Computed values

Formula	Space group	System	Theory	Remark	Result	measured
Ni₂Cu₇	P-62m	neutral Cu on the Ni site, calculated in a cell of 27 atoms	HISS	-	density of states within about 0.4 eV of the Fermi level 0.268 states/eV per atom	-
ScPtIn₂	I4/mmm	(100) slab, t_film = 6.7 Å	HSE	-	calculated band gap 0.00 eV	-
LaTiSnO₆	I-4	-	r²SCAN	-	density of states within about 0.4 eV of the Fermi level 0.663 states/eV per atom	-
Sc₃Ga₃Al₂N₈	P-4	neutral Sc on the Ga site (site 2 of 2), 32-atom simulation cell, with respect to the elemental phases	r²SCAN	-	formation energy -2.10 eV	-
KLiS	P6₃/mmc	S-site Bi, substitution level 1/8	PET-OMat-S+D3(BJ) (machine-learned potential)	-	substitution energy 4.17 eV	-
stibnite Sb₂S₃	Pnma	Sb-site Ta (5-fold site), substitution level 1/16	LDA	doubtful: the moment doesn't fit the electron count, so bands are partly filled on this k-mesh	net spin moment of the cell 0.772 μB; largest spin moment on one atom 0.419 μB	-
V₃W₃N₄	P4mm	-	GGA-PBEsol	-	volume 10.2 Å³ per atom	-
HfZr₄Se₇Te₃	P3m1	Se-site Br (site 7 of 7), substitution level 1/21	HSE06+D3(BJ)	-	density of states within about 0.4 eV of the Fermi level 0.209 states/eV per atom	-
K₂CdCl₄	C2/m	(100) slab, t_film = 11.5 Å	LDA	-	calculated band gap 3.47 eV	-
full-Heusler TiMn₂Al	-	-	r²SCAN	doubtful	volume 13.4 Å³ per atom	-
Cd₂Hg₃STe₄	Cm	-	r2SCAN+D4	doubtful: it includes the strain energy of another functional's geometry	formation energy -0.34 eV per atom	-
UAsTe	P4/nmm	Te-site P, substitution level 1/8	rVV10	-	density of states within about 0.4 eV of the Fermi level 1.577 states/eV per atom; spin polarisation near the Fermi level 79.34 %; net spin moment of the cell 17.83 μB; largest spin moment on one atom 2.098 μB	-
In3GaP3Sb	Amm2	-	GGA-PBEsol	without LO-TO splitting	highest zone-center phonon 323 cm⁻¹	-
Sr₆LiMgPd₆	C2/m	-	r2SCAN+SOC	doubtful: it includes the strain energy of another functional's geometry	energy of mixing from Sr3MgPd3 and Sr3LiPd3 in the Cmcm structure -1.288 meV/atom	-
Pd2Ag2Al	I4/mmm	-	PET-OMAD-S (machine-learned potential)	-	shear modulus (Hill average) 49.00 GPa; Young's modulus (Hill average) 131.5 GPa; elastic constant C11 200.0 GPa; elastic constant C12 94.02 GPa; elastic constant C13 122.5 GPa; elastic constant C33 169.2 GPa	-
Cs₂U₂HfTiTe₁₀	P2/m	-	LDA	doubtful: it includes the strain energy of another functional's geometry	energy of mixing from CsUTiTe5 and CsUHfTe5 in the Pmma structure 0.642 meV/atom	-
Ag₅Al	-	film, in (10-10) orientation,, ~9 Å slab cut parallel to {11-20} of the hexagonal parent structure, with Au occupying the outermost Ag sites	HSE03	-	density of states within about 0.2 eV of the Fermi level 0.242 states/eV per atom	-
Ba3LiZn2Cd3Ga6	C2	-	optB88-vdW	-	density of states within about 0.4 eV of the Fermi level 0.497 states/eV per atom	-
LaVO4	P4/nbm	(100) surface, 11.5 Å film	HISS	-	electron affinity 3.51 eV	-
Ta₂S₃	-	film, in (110) orientation,, t ≈ 11 Å, outermost Ta atoms replaced with Mo	GGA-PBEsol	-	magnetic moment 0.04 μB per atom	-
Ta₂MoCo	P4/mmm	(110) slab, t_film = 6.7 Å	r²SCAN	-	density of states within about 0.2 eV of the Fermi level 0.852 states/eV per atom	-
Au₂Cu₃InSn₆	R-3	neutral Au on the Cu site (next to 1 Au, 1 In and 6 Sn), 24-atom simulation cell, with respect to the elemental phases	GGA-PBEsol	-	formation energy -0.24 eV	-
Ba₄SnGeP₄	P2₁	-	r²SCAN	-	volume 31.0 Å³ per atom	-
D03 Fe₃Si	-	-	GGA-PBEsol	-	elastic constant C44 163.7 GPa; largest spin moment on one atom 2.485 μB; Poisson's ratio (Hill average) 0.289; longitudinal speed of sound in a polycrystal 6.989 km/s; transverse speed of sound in a polycrystal 3.810 km/s; elastic Debye temperature 576.6 K	C44 = 135 GPa (single crystal, 293 K, ultrasonic), ordered moment = 1.35 μB (DO3 ordered, for Fe, polarized neutron diffraction), Debye temperature = 477 K
perovskite SrFeO₃	-	Fe-site Al, substitution level 1/8	r2SCAN+rVV10	doubtful	spin polarisation near the Fermi level 14.68 %	-
Al₄B₂As₃Sb₃	Cm	Sb-site Sn (site 2 of 3), substitution level 1/9	r²SCAN	-	substitution energy 0.91 eV	-
Y₂IrRh	P4/mmm	Rh-site Pt, substitution level 1/8	HSE	-	substitution energy -0.51 eV	-
RuCo₂AlC	P4/mmm	C-site Ge, dopant: Ge, 16.7%	GGA-PBEsol	-	density of states within about 0.4 eV of the Fermi level 0.813 states/eV per atom; spin polarisation near the Fermi level -7.92 %; net spin moment of the cell 2.363 μB; largest spin moment on one atom 0.625 μB	-
Ba₃Zn₄Ga₂	C2/m	neutral vacant Ga site, calculated in a cell of 27 atoms	r2SCAN+SOC	-	density of states within about 0.4 eV of the Fermi level 0.787 states/eV per atom	-
AcTlSe₂	R-3m	(10-10) slab, t_film = 13.0 Å	BEEF-vdW	-	ionization energy 4.78 eV	-
WReSSe₃	Pmn2₁	two-dimensional structure, 1L	r2SCAN+rVV10+SOC	-	formation energy -0.35 eV per atom	-
BeHfSi	P6₃/mmc	(11-20) slab, t_film = 5.5 Å	LAK	doubtful: it includes the strain energy of another functional's geometry	surface energy 2.37 J/m²	-